First-principles data

cubic Mn2HgCd in No. 225, -1.2% uniaxial strain along [111] | DFT-LDA | density of states within about 0.2 eV of the Fermi level 0.545 states/eV per atom | mean Fermi velocity 4.472 10⁵ m/s | largest spin moment on one atom 4.085 μB
Ca2TiSiO6 in Fm-3m, +3% biaxial strain in the (001) plane | rigid-ion Morse (force field) | volume 11 Å³ per atom; vs measured: unstrained Ca2TiSiO6 (Fm-3m): volume 10.17 Å³/atom (diffraction)
SrMnSbF in P4/nmm, +1.5% biaxial strain in the (001) plane, other dimensions held | GGA-PBEsol | theoretical band gap 0.4 eV
L10 AuAg, -1.5% uniaxial strain along [100] | PBE+D3(BJ) | lowest optical phonon at the zone centre (negative if imaginary) 98.06 cm⁻¹
orthorhombic NbMo3Se8 in No. 25, +1.5% uniaxial strain along [001] | PBE+D3(BJ) | density of states within about 0.4 eV of the Fermi level 0.274 states/eV per atom | energy relative to the unstrained cell 2.125 meV/atom | uniaxial stress, positive in tension 2.405 GPa
hcp La in P63/mmc, +1% biaxial strain in the (0001) plane | DFT-LDA (remark: doubtful) | energy relative to the unstrained cell 0.769 meV/atom
ZrSnTe4, isolated sheet | r²SCAN | work function 5.4 eV
hexagonal Y3Co9Ni4B2 in No. 191 | GGA-PBE | lattice constant a 4.928 Å | lattice constant c 10.91 Å
cubic perovskite YAlO3 in Pm-3m | PBEsol+D3(BJ)-ATM | longitudinal speed of sound in a polycrystal 8.757 km/s | transverse speed of sound in a polycrystal 5.258 km/s | elastic Debye temperature 809.8 K; vs measured: YAlO3 (perovskite structure, Pnma): longitudinal speed of sound 8.12 km/s (polycrystal), transverse speed of sound 4.57 km/s (polycrystal)
TiNbAl6 in P4/mmm | PET-MAD-S 1.6 (machine-learned potential) | lowest optical phonon at the zone centre (negative if imaginary) 154.9 cm⁻¹
SnF4 in I4/mmm, +1.6% biaxial strain in the (001) plane | SCAN | theoretical smallest direct gap 4.166 eV
orthorhombic HfTaNbN3 in No. 44 | GGA-PBE | theoretical band gap 0.0 eV
tetragonal In2PSb in No. 115 | r²SCAN | volume 30 Å³ per atom
K5Fe2MnO6 in I-42d | PBE+U | lattice constant a 8.598 Å | lattice constant c 14.38 Å
orthorhombic TaNbBi2 in No. 44 | DFT-LDA | formation energy 0.4 eV per atom
trigonal MgCdSe2 in No. 156, on the lattice of MgCdS2 | PBE0@PBE | theoretical smallest direct gap 3.396 eV
BiGa2N3 in Imm2 | MACE-MPA-0+D3(BJ) (machine-learned potential) | formation energy -0.1 eV per atom
orthorhombic FePdPtNi in No. 47, on the lattice of FeCoPtNi | GGA-PBEsol | mean distance to the nearest neighbour 2.548 Å | mean distance from the Pd site to its 12 nearest neighbours 2.570 Å
MgNi6P4 in P-6m2 | GGA-PBE | lattice constant a 6.657 Å | lattice constant c 3.439 Å
monoclinic Ti3VO6 in No. 6, +2% uniaxial strain along [010] | PET-OMat-S (machine-learned potential) (remark: doubtful: it relaxed to a cell whose proportions differ from the given one's by over 8%) | energy relative to the unstrained cell 2.741 meV/atom | uniaxial stress, positive in tension 3.890 GPa
Al2NP in P-4m2 | DFT-LDA | density 2.833 g/cm³ | mean distance to the nearest neighbour 2.046 Å | lattice constant a 3.455 Å | lattice constant c 4.858 Å | mean distance from the Al site to its 4 nearest neighbours 2.124 Å
trigonal Hf3NbFe8 in No. 156 | LAK | magnetic moment 1.3 μB per atom
CuSn2ZnO4 in P4mm, at 0.5 GPa | MS2 | density of states within about 0.2 eV of the Fermi level 0.206 states/eV per atom
monoclinic ZrTa4C5 in No. 12, +0.8% biaxial strain in the (001) plane | r²SCAN | density of states within about 0.2 eV of the Fermi level 0.271 states/eV per atom | energy relative to the unstrained cell 3.246 meV/atom | mean in-plane stress, positive in tension 5.505 GPa